Computed values

Within DFT (r2SCAN), Ba3 Fe2 Mn2 O8 (P1) is found to have a max. atomic moment of 3.73 Bohr magnetons, a magnetisation μ0M of 0.00 T and an energetic preference for ferromagnetism over the lowest-lying alternative ordering of -304.1 meV per magnetic atom.

Na3Al(BO3)2 (P-3m1) was studied in DFT (r2SCAN), where its density ρ equals 2.80 g/cm^3, its formation energy with respect to competing phases equals 52 meV/atom and its crystal binding energy relative to isolated atoms equals 5.53 eV atom⁻¹.

Within PBEsol+DMFT at 600 K, paramagnetic, calcium chromite (P2₁/m) (double counting: following, kelvin: 600) is found to have an Eg (DMFT, paramagnetic) of 2.5 eV, a largest long-time local moment (z component, paramagnetic DMFT) of 2.9 Bohr magnetons and a largest instantaneous local magnetic moment along one axis from DMFT of 3.05 Bohr magnetons.

Within r2SCAN+rVV10, Cu1 Hf1 Te3 Tl1 (Cmmm) is found to have a volume per atom of 28.7 A^3/atom.

In the lab, LiBO2 (P21/c) shows a volume of 9.26 Å³/atom (diffraction). lithium metaborate (P4̄m2) was studied in DFT (r2SCAN), where its volume per atom equals 7.0 A^3/atom.

B1 Li1 O6 Si2 (C2) was studied in r2SCAN+rVV10, where its density ρ equals 2.73 g/cm^3, its formation energy with respect to competing phases equals 39 meV/atom and its crystal binding energy relative to isolated atoms equals 6.31 eV atom⁻¹.

tetragonal cerium orthovanadate (I4₁/amd) was studied in DFT-PBE, where its modulus of rigidity equals 40.2 GPa and its Young modulus equals 106 GPa.

Within DFT-PBE, Ni2 S3 Tl1 (P3̄m1) is found to have a computed electronic band gap of 0.32 eV.